Compound	Space group	experiment	Theory	Result
MoV2B6	P6/mmm	-	r2SCAN meta-GGA	average volume per atom 8.1 Å³ per atom
TiFeCoSi	F-43m	saturation moment per atom = 0.3108 μB (magnetometry)	BEEF-vdW	net spin moment 0.25 μ_B/atom
BiSeO	I4/mmm	-	DFT (PBEsol)	average volume per atom 20.2 Å³ per atom
RuIr2Cu	P4/mmm	-	r2SCAN meta-GGA	basal-plane ρe-ph at room temperature 9.988 micro-ohm cm; phonon-limited resistivity along the c axis at room temperature 13.14 micro-ohm cm; electron-phonon coupling strength λ 0.494; electron mean free path λ (300 K) 6.268 nm